Crystal, Symmetry, Method, Remark, Volume per atom [Å³/atom], lab value
Rb2CaZn2Se3S, Cm, DFT-r2SCAN, -, 27, -
TiMo2S3Se3, Cm, rVV10, -, 20, -
La3MnGaS7, P63, DFT-r2SCAN, not the ground state, 23, volume = 22.68 Å³/atom (diffraction)
RhPtAg, P2/m, MACE-MPA-0 (machine-learned potential), -, 16, -